First-principles data

CdSrCa3O5 (cadmium strontium calcium oxide) (space group Cm, #8) | DFT-PBEsol | mixing enthalpy with respect to C2/m CdSr4O5 and C2/m CdCa4O5 14.23 meV per atom
ZrP2O6F2 (space group P-3m1, #164) | rVV10 | B_0 38 GPa
Y3Rh3In2 intermetallic (space group P6_3/mcm, #193) | r²SCAN+D3(BJ) | electronic DOS in a window of about ±0.4 eV centered on the Fermi energy 0.610 states/eV per atom
Ba3SrMg4 intermetallic (space group P4/mmm, #123), neutral Mg-site vacancy (V_Mg) (14-fold site), 32-atom supercell | DFT-PBEsol | electronic DOS in a window of about ±0.4 eV centered on the Fermi energy 0.993 states/eV per atom
A15 V3Pd (space group Pm-3n, #223), substitutional Ti on the vanadium site (Ti_V), 1 out of 24 | DFT-HSE06 | substitution energy -0.46 eV
TiTaIr2Co4 intermetallic (space group Pmm2, #25), neutral Co-site vacancy (V_Co) (site 2 of 4), 32 atoms per supercell, pure elements as reference | mBEEF (remark: doubtful: it includes the strain energy of another functional's geometry) | formation energy 1.06 eV
epsilon-FeSi-type nickel monosilicide, (001)-oriented surface, 11.2 Å thick layer | r²SCAN+rVV10 | calculated band gap 0.00 eV; vs expt.: bulk NiSi (Pnma): band gap 0 eV (a metal, no gap)
Sr5Si2As (space group Fmmm, #69), substitutional Sb on the As site (Sb_As), 1 out of 4 | HISS | electronic DOS in a window of about ±0.4 eV centered on the Fermi energy 0.246 states/eV per atom
InGaMgO4 (indium gallium magnesium oxide) (space group R3m, #160), neutral H interstitial defect (H_i), 28 atoms per supercell, pure elements as reference | SCAN (remark: doubtful: it includes the strain energy of another functional's geometry) | formation energy 1.80 eV
Ti3In2 intermetallic, (10-11) surface slab, slab thickness ca. 8 Å, Miller indices {411} referred to the underlying cubic lattice | DFT-PBEsol | a 4.651 Å | unit cell dimension b 10.12 Å | avg. NN distance r_NN 2.798 Å | distance between the outermost atomic planes 6.870 Å
VPd3Cu2 (space group P4/mmm), (101) surface, 13.2 Å film | rMS-RPBEl | work function φ 4.30 eV
Ti2Mo2S7Te (space group P3m1, #156), substitutional Zr on the Ti site (Zr_Ti) (3-fold site), 1 out of 8 | HSE06+D3(BJ) | electronic DOS in a window of about ±0.4 eV centered on the Fermi energy 0.197 states/eV per atom | spin polarisation in the vicinity of the Fermi level 28.63 % | total magnetization of the cell 3.051 μ_B | maximum local spin moment 0.548 μ_B
Fe6NiPtN2 (iron nickel platinum nitride) (space group Fm-3m, #225) | TM | V/N 10.8 Å³ per atom
Mg3Y3Au2Ga intermetallic (space group P-62m, #189), (10-10)-oriented surface, 13.1 Å thick layer | DFT-r2SCAN | surface energy per unit area 1.33 J/m2
Ti4NbCN4 (space group I4/mmm, #139) | r²SCAN+SOC | electronic DOS in a window of about ±0.4 eV centered on the Fermi energy 0.409 states/eV per atom
MgZr12Al3 intermetallic (space group P4/mmm, #123), substitutional Sn on the Al site (Sn_Al) (site 1 of 2), 1 out of 6 | r²SCAN+rVV10 | substitution energy -0.40 eV
ZnIn2Se4, sheet | DFT-PBEsol (remark: doubtful) | work function φ 6.29 eV
CoNiCu3 intermetallic (space group I4mm, #107), (110)-oriented surface, 5.3 Å thick layer | PET-OMat-S (machine-learned potential) | surface energy per unit area 1.99 J/m2
HgZnSe2 (mercury zinc selenide) (space group P-4m2, #115), substitutional Br on the Se site (Br_Se), 1 out of 16 | SevenNet-l3i5 (machine-learned potential) | substitution energy -0.28 eV
Zr6InC (space group R-3) | optB88-vdW | electronic DOS in a window of about ±0.4 eV centered on the Fermi energy 1.018 states/eV per atom
NbVN2 (space group Imm2), (100) surface, 8.5 Å film | DFT-PBEsol | avg. NN distance r_NN 2.052 Å | geometric slab thickness excluding atomic radii 7.070 Å | smallest interatomic separation 1.950 Å
AuAlS2 (gold aluminum sulfide) (space group P2/c, #13), neutral Al antisite on the Au site (Al_Au), 32 atoms per supercell, pure elements as reference | TM (remark: doubtful: it includes the strain energy of another functional's geometry) | formation energy 0.47 eV
Fe2MnSnN (iron manganese tin nitride) (space group P4/mmm, #123), substitutional Cu on the Fe site (Cu_Fe), 1 out of 12 | WC | electronic DOS in a window of about ±0.4 eV centered on the Fermi energy 0.988 states/eV per atom | spin polarisation in the vicinity of the Fermi level -13.72 % | total magnetization of the cell 22.47 μ_B | maximum local spin moment 1.868 μ_B
Rh3Cu5 intermetallic (space group R-3m, #166), neutral N interstitial defect (N_i), 32-atom supercell | r²SCAN+D3(BJ)-ATM | electronic DOS in a window of about ±0.4 eV centered on the Fermi energy 0.751 states/eV per atom
Ir4Zn3Si (iridium zinc silicide) (space group I4/mmm, #139), neutral O interstitial defect (O_i), 32-atom supercell | optPBE-vdW | electronic DOS in a window of about ±0.4 eV centered on the Fermi energy 0.337 states/eV per atom
pyrite-type plumbic oxide, substitutional Hf on the Pb site (Hf_Pb), 1 out of 8 | SG4 | calculated HOMO-LUMO gap 0.000 eV
MgZr3N4 (magnesium zirconium nitride) (space group I4/mmm, #139) | DFT-HSE06 | electronic DOS in a window of about ±0.2 eV centered on the Fermi energy 0.186 states/eV per atom
SrLaTi2O6 (space group Pmn21) | PBEsol+DMFT | largest lasting magnetic moment of any d shell in the paramagnetic regime 0.194 μ_B | largest instantaneous d-shell magnetic moment 1.263 μ_B
K3PtH5 (space group P4/mbm), Li substituting for Pt, 1 in 4 | AM05 | total magnetization of the cell 1 μ_B | maximum local spin moment 0.227 μ_B
SrPd2GeP (space group I4mm, #107), substitutional Pt on the Pd site (Pt_Pd), 1 out of 10 | PET-MAD-S 1.6 (machine-learned potential) | substitution energy -0.06 eV
Zr4RuRh (space group P4/mmm), (101) surface, 6.2 Å film | r²SCAN+SOC | electronic DOS in a window of about ±0.2 eV centered on the Fermi energy 0.832 states/eV per atom
Ti2NbRu6Al3 (space group C2/m), neutral Ti-on-Ru antisite (next to 4 Al, 1 Nb and 3 Ti), 24-atom cell | optB88-vdW | electronic DOS in a window of about ±0.4 eV centered on the Fermi energy 0.512 states/eV per atom